DFT (r2SCAN) run on Hf3ZrFe4Cu2 (P1) finished: average volume per atom = 15.1 Å³ per atom
HISS run on SmSF (P4/nmm), (100) surface plane, 3.9 Å film (remark: doubtful: it includes the strain energy of another functional's geometry) finished: surface formation energy = 0.38 J m⁻²
DFT (r2SCAN) run on Ta4Hf3VC6 (P1) finished: average volume per atom = 12.7 Å³ per atom
r2SCAN+D3(BJ) run on FeC6Sn2N6 (P-3), 2D sheet, 1 layer finished: mean distance to the closest neighbouring atom = 1.343 Å, distance between the outermost atomic planes = 5.981 Å, a-axis lattice constant = 7.326 Å
DFT (r2SCAN) run on Ta2Al (I4/mcm), (101) surface plane, 13.9 Å film finished: surface formation energy = 2.57 J m⁻²
DFT-PBEsol run on Pt2AgB (R3m), (11-20) surface plane, 4.5 Å film (remark: doubtful) finished: N(E) within ~0.2 eV of E_F = 0.387 states/eV per atom
mBEEF run on Mg3HgTe2Se2 (Cmm2) finished: calculated E_gap = 1.54 eV
BEEF-vdW run on Ti3V2N4 (C2/m), (001) surface plane, 12.4 Å film (remark: doubtful: it includes the strain energy of another functional's geometry) finished: surface formation energy = 2.49 J m⁻²
hybrid DFT (HSE06) run on Mg2CdHgSe4 (P3m1), (11-20) surface plane, 6.4 Å film finished: calculated E_gap = 2.65 eV
DFT (LDA) run on SrMo6PS7 (P1), close pair (remark: doubtful: the cells may differ in a second way, such as a distortion that only some of them made, so their differences needn't come from the stated change) finished: N(E) within ~0.4 eV of E_F = 0.421 states/eV per atom
r2SCAN+rVV10 run on Ni3Fe (P4/nmm), (100) surface plane, 6.1 Å film finished: magnetic moment = 1.30 Bohr magnetons per atom
PET-OMAD-S (machine-learned potential) run on Ag4CdGe2S7 (Cc), Sn dopant on a Ge site (site 2 of 2), 1 in 4 finished: substitutional energy = -0.02 eV
DFT (LDA) run on Zr2TiRe8Al (P3m1) (remark: doubtful: it includes the strain energy of another functional's geometry) finished: E_f = -0.21 eV per atom
TM run on NiAs-type cobalt monoantimonide (P63/mmc), (11-20) surface plane, 9.6 Å film (remark: doubtful: it includes the strain energy of another functional's geometry) finished: surface formation energy = 1.78 J m⁻²
vdW-DF3-opt1 run on HfV2Ga4 (I4/mmm), (101) surface plane, 8.0 Å film (remark: doubtful: it includes the strain energy of another functional's geometry) finished: surface formation energy = 1.74 J m⁻²
rev-vdW-DF2 run on BiTeCl (bismuth tellurium chloride) (P63mc) finished: average electron effective mass = 0.19 m_e [measured: BiTeCl (P63mc): electron mass 0.2 m_e (doped, in the basal plane, Shubnikov-de Haas oscillations)]